DFT results

Cs2Bi2O5 in P1, N substituting for O (site 5 of 5), 10% N / r2SCAN (remark: doubtful: the cell isn't fully relaxed) / total magnetization of the cell 1 μ_B / largest atomic spin magnetic moment 0.465 μ_B
Ru4Ni in Immm, No. 71, (001) slab, 13.1 Å film / HSE06 (remark: doubtful: it includes the strain energy of another functional's geometry) / surface energy 2.8 J m⁻²
SnSb2Te4 in R-3m, No. 166, Hf_Sb, 1 in 8 / r2SCAN+rVV10 / a-axis length 4.346 Å / c-axis lattice parameter 41.77 Å / average distance from the dopant site to its 6 nearest neighbors 2.917 Å / atomic volume change ΔΩ/Ω_0 -0.112 %
Y2PdAu3Al4 in P-4m2, Pt substituting for Pd, 1 in 4 / r2SCAN / a-axis length 4.285 Å / c-axis lattice parameter 10.44 Å / average distance from the dopant site to its 4 nearest neighbors 2.499 Å / atomic volume change ΔΩ/Ω_0 0.010 %
Ir2ZnAl in Fm-3m, (110) surface, 6.3 Å film / LDA (remark: doubtful: it includes the strain energy of another functional's geometry) / surface energy 2.5 J m⁻²
Hf3Si2 in P4/mbm, No. 127, (101) slab, 9.6 Å film / GAM (remark: doubtful: it includes the strain energy of another functional's geometry) / surface energy 3.0 J m⁻²
ordered CdSe0.8Te0.2 in I-4, No. 82 / PBEsol / calculated electronic band gap 0.5 eV; vs lab value: CdSe0.8Te0.2 (alloy, P63mc): band gap 1.56 eV (film, optical absorption)
Mo5Ag2 in I4/mmm, No. 139, Zn_Ag, 10% Zn / r2SCAN (remark: doubtful: the cells may differ in a second way, such as a distortion that only some of them made, so their differences needn't come from the stated change) / average distance from the dopant site to its 14 nearest neighbors 2.981 Å
Zr4CN in I41md, No. 109 / PET-OMat-S (machine-learned potential) / average volume per atom 17 Å^3/atom
Pd3Au2In2 in R-3m, No. 166, Zn_Au, 1 in 8 / r2SCAN / a-axis length 4.540 Å / c-axis lattice parameter 20.39 Å / average distance from the dopant site to its 11 nearest neighbors 2.844 Å / atomic volume change ΔΩ/Ω_0 -0.750 %
ordered Mg0.4Zn0.6S0.8Se0.2 in Cm, No. 8, (010) slab, 7.8 Å film / PBEsol / calculated electronic band gap 2.7 eV
ordered Hf0.5ZrTi0.5N in Amm2, No. 38, S_N (next to 2 Hf, 2 Ti and 2 Zr), 1 in 8 / PBEsol / energy of substitution 1.3 eV
Pb7S3Se4 in C2/m, No. 12, I_S (site 2 of 2), 1 in 9 / LDA / calculated widest DOS gap near the Fermi level E_F 0.287 eV / calculated energy gap between occupied and unoccupied states 0.000 eV
NiB in I41/amd, No. 141 / HSEsol / calculated electronic band gap 0.0 eV; vs lab value: NiB (Cmcm): band gap 0 eV (metallic, no gap)
BiSbTe3, Bi_Sb^{0} in a sheet, 20-atom cell, from the pure elements / PET-OMat-S (machine-learned potential) / formation enthalpy -0.2 eV
BePbZn6S8 in Cm, No. 8 / r2SCAN / calculated widest DOS gap near the Fermi level E_F 1.168 eV / calculated energy gap between occupied and unoccupied states 1.168 eV